Simulation summary

Ni2InSn in Cmcm
functional: HISS
DOS near EF (about ±0.2 eV): 0.192 states/eV per atom

Ag3Ga in Pm-3m
functional: DFT (r2SCAN)
remark: without LO-TO splitting
highest phonon wavenumber at q = 0 (without LO–TO splitting): 160 1/cm

Zr2CoSi2 in C2/m
functional: AM05
DOS near EF (about ±0.2 eV): 0.718 states/eV per atom

orthorhombic CuGeO3 in Pmma, -0.5% uniaxial strain along [010]
functional: CHGNet 0.3.0+D3(BJ) (machine-learned potential)
remark: not the ground state
volume: 11.8 Å3/atom
expt.: unstrained CuGeO3 (Pmma): volume 11.98 Å³/atom (diffraction)